Benchmark for orthorhombic CuGeO3

Highest zone-center phonon (calculated without LO-TO splitting)
- calculated, PBEsol+U: 837 cm⁻¹
- calculated, r2SCAN+rVV10: 853 cm⁻¹
- experiment: 890.9 cm⁻¹ (orthorhombic, non-dimerized, single crystal, inelastic neutron scattering)
- experiment: 880 cm⁻¹ (orthorhombic, powder, 300 K, FT-Raman spectroscopy)
- experiment: 879 cm⁻¹ (Raman scattering)

Volume
- calculated, r2SCAN0: 11.96 Å³/atom
- calculated, HSE06+D3: 11.78 Å³/atom
- calculated, r2SCANh: 12.07 Å³/atom
- calculated, PBE0: 13.07 Å³/atom
- calculated, DFT-PBEsol: 12.29 Å³/atom
- calculated, r2SCAN+D3(BJ): 11.69 Å³/atom
- calculated, r2SCAN+D3: 11.78 Å³/atom
- calculated, DFT-PBE: 14.05 Å³/atom
- calculated, DFT (LDA): 11.36 Å³/atom
- calculated, revPBE+D3: 12.13 Å³/atom
- calculated, DFT-r2SCAN: 12.15 Å³/atom
- calculated, DFT-HSE06: 13.16 Å³/atom
- calculated, rev-vdW-DF2: 12.11 Å³/atom
- calculated, r2SCAN+D4: 11.8 Å³/atom
- experiment: 11.95 Å³/atom (diffraction)

Band gap
- calculated, PBE0: 4.92 eV
- calculated, r2SCAN+U+rVV10: 2.43 eV
- calculated, PBEsol+D3(BJ): 0.00 eV
- calculated, DFT-PBEsol: 0.73 eV
- calculated, r2SCAN+D4: 1.69 eV
- calculated, HSE06+D3: 4.02 eV
- calculated, DFT-PBE: 0.93 eV
- calculated, PBEsol+SOC: 0.00 eV
- calculated, revPBE+D3: 0.81 eV
- calculated, DFT-r2SCAN: 1.72 eV
- calculated, DFT-HSE06: 3.95 eV
- calculated, r2SCANh: 3.35 eV
- calculated, DFT (LDA): 0.00 eV
- calculated, optB88-vdW: 0.00 eV
- experiment: 3.5 eV (optical gap, roughly, at an unstated temperature, from the absorption edge)

Electronic dielectric constant
- calculated, DFT-PBEsol: 6.05
- calculated, r2SCAN+U+rVV10 with independent particles and HSE06's gap, on the r2SCAN+U+rVV10 structure: 3.56
- calculated, DFT-HSE06: 3.17
- calculated, PBE+D3: 5.65
- calculated, revPBE+D3: 5.61
- calculated, r2SCAN shifted to the HSE06 gap: 3.45
- calculated, B3LYP: 3.15
- calculated, PBE0: 3.18
- calculated, DFT (LDA): 7.7
- calculated, HSE06+D3: 3.43
- calculated, DFT-PBE: 5.14
- calculated, r2SCAN+U+rVV10 with independent particles and r2SCAN+U+rVV10's gap, on the r2SCAN+U+rVV10 structure: 3.92
- calculated, r2SCAN+rVV10 shifted to the HSE06 gap: 3.57
- calculated, r2SCAN+U+rVV10 with independent particles and r2SCAN+U+rVV10's gap: 3.92
- experiment: 3 (along y)

Bulk modulus
- calculated, r2SCAN+U: 52 GPa
- calculated, DFT-r2SCAN: 49 GPa
- calculated, r2SCAN+U+rVV10: 66 GPa
- calculated, r2SCAN+rVV10: 63.5 GPa
- experiment: 40 GPa (energy-dispersive synchrotron X-ray diffraction)
- experiment: 39.5 GPa (orthorhombic, hydrostatic pressure medium, high-pressure X-ray diffraction)

Density
- calculated, rev-vdW-DF2: 4.96 g/cm³
- calculated, r2SCAN+U: 5.07 g/cm³
- calculated, r2SCAN+rVV10: 5.23 g/cm³
- calculated, r2SCAN+U+rVV10: 5.26 g/cm³
- calculated, DFT-r2SCAN: 5.03 g/cm³
- calculated, r2SCAN+D3(BJ): 5.232 g/cm³
- experiment: 5.11 g/cm³
- experiment: 5.1 g/cm³ (300 K)